According to rev-vdW-DF2, ordered ZnS₀.₅Se₀.₅ (R3̄m) has a computed E_g of 0.00 eV.
According to DFT (PBEsol), CdZn2PSb (P4mm) has a near-Fermi-level density of states (DOS, window half-width ≈ 0.2 eV) of 0.365 states/eV per atom.
According to revTPSS, AuSb2 (Pa-3) has an average volume per atom of 24.7 Å^3/atom. Experimentally, it has a volume of 24.60 Å³/atom (diffraction).
At the PBEsol+D3(BJ) level, a sheet of SnZnS₂ (remark: doubtful) shows an ionization energy of 6.01 eV.
According to HSE06@PBE, B₅NP₄ (Cm) has a computed E_g of 1.58 eV.
At the DFT (PBE) level, LaLuO₂S (P3m1) (+1.5% biaxial strain in the (0001) plane) (remark: without LO-TO splitting) shows a top zone-centre optical mode of 678 cm^-1.
According to PET-OMat-S (machine-learned potential), MnFePt₆ (P4/mmm) has an incompressibility of 194 GPa.
According to DFT-LDA, Cs₃NbO₈ (I4̄2m) has a computed smallest direct gap of 2.897 eV.